{"compound": "orthorhombic TbRe2Fe10", "space_group": "Immm, No. 71", "method": "DFT (PBE)", "atomic volume [Å^3/atom]": 13}
{"compound": "NaCl-type LuN", "system": "-0.8% isotropic strain within the (001) plane", "method": "PET-OMat-S (machine-learned potential)", "atomic volume [Å^3/atom]": 13, "experiment": "unstrained LuN (Fm-3m): volume = 13.53 Å³/atom (diffraction)"}
{"compound": "monoclinic ordered Zr0.5Ti0.5O2", "space_group": "P2_1/c, No. 14", "method": "DFT (PBEsol)", "atomic volume [Å^3/atom]": 11}
{"compound": "orthorhombic InB5As6", "space_group": "Amm2, No. 38", "method": "rev-vdW-DF2", "atomic volume [Å^3/atom]": 20}
{"compound": "2H-GaAs", "system": "+1% isotropic strain within the (10-10) plane", "method": "DFT (PBEsol)", "atomic volume [Å^3/atom]": 23, "experiment": "unstrained GaAs (F-43m): volume = 22.59 Å³/atom (diffraction)"}
{"compound": "hexagonal WHfSe2Te2", "space_group": "P-6m2, No. 187", "method": "r²SCAN+D3(BJ)", "atomic volume [Å^3/atom]": 25}
{"compound": "CuGaC2O6", "space_group": "R-3", "method": "MACE-MPA-0 (machine-learned potential)", "atomic volume [Å^3/atom]": 10}
{"compound": "Fe2CoNi", "space_group": "R-3m", "method": "DFT (PBEsol)", "atomic volume [Å^3/atom]": 11}
{"compound": "monoclinic Ge3TiO8", "space_group": "C2/m, No. 12", "method": "SevenNet-l3i5+D3(BJ) (machine-learned potential)", "atomic volume [Å^3/atom]": 10}
{"compound": "rock-salt CaS", "space_group": "Fm-3m", "method": "DFT (PBEsol)", "atomic volume [Å^3/atom]": 22, "experiment": "volume = 23.03 Å³/atom (diffraction)"}
{"compound": "rhombohedral NaNbS3", "space_group": "R3c, No. 161", "method": "SevenNet-0+D3(BJ) (machine-learned potential)", "atomic volume [Å^3/atom]": 22}
{"compound": "SrAl4", "space_group": "I4/mmm", "method": "SevenNet-0 (machine-learned potential)", "atomic volume [Å^3/atom]": 22}
{"compound": "NaCl-type NaI", "system": "uniaxial strain ∥ [111]: -4.5%", "method": "PBE+D3", "atomic volume [Å^3/atom]": 32, "experiment": "unstrained NaI (Fm-3m): volume = 33.90 Å³/atom (diffraction)"}
{"compound": "tetragonal ordered W0.75Mo0.25O3", "space_group": "P4/mmm, No. 123", "system": "+2.4% isotropic strain within the (110) plane", "method": "SevenNet-0 (machine-learned potential)", "atomic volume [Å^3/atom]": 15}
{"compound": "rhombohedral ordered AlP0.5As0.5", "space_group": "R3m, No. 160", "system": "+3% isotropic strain within the (0001) plane", "method": "RPBE", "atomic volume [Å^3/atom]": 24}
{"compound": "Y2CdS4 thiospinel", "system": "+1% isotropic strain within the (001) plane", "method": "DFT (PBEsol)", "atomic volume [Å^3/atom]": 25}